{"formula": "hexagonal CaCd2", "sg": "P6/mmm, hexagonal", "xc": "r2SCAN+SOC", "V/N [Å³/atom]": 25.8}
{"formula": "nitratine (NaNO3)", "sg": "R-3c", "xc": "PBE", "V/N [Å³/atom]": 13.2, "observed": "volume = 12.48 Å³/atom (293 K, diffraction)"}
{"formula": "trigonal CaMg2Sb2", "sg": "P-3m1, trigonal", "case": "under biaxial strain of +1% in the (0001) plane", "xc": "PBEsol", "lattice parameter a [Å]": 4.690, "c-axis length [Å]": 7.410, "volumetric mass density [g/cc]": 3.908, "mean nearest-neighbour distance [Å]": 2.939, "minimum first-shell coordination distance d_min of Mg [Å]": 2.863, "d_max from Mg to its first coordination shell [Å]": 2.908, "observed": "unstrained CaMg2Sb2 (Al2CaSi2 type, P-3m1): density = 3.95 g/cm³ (direct density measurement); unstrained CaMg2Sb2 (P-3m1): a = 4.649, c = 7.561 Å (polycrystal, powder X-ray diffraction)"}
{"formula": "tetragonal NbRuRhAl", "sg": "P4mm, tetragonal", "xc": "PBEsol", "N(E) within ~0.2 eV of EF [states/eV per atom]": 0.638, "⟨vF⟩ [10⁵ m/s]": 4.040, "polycrystalline shear modulus in the Voigt-Reuss-Hill approximation [GPa]": 92.47, "Hill-averaged Young's modulus [GPa]": 244.4, "C11 [GPa]": 335.7, "C12 [GPa]": 151.8}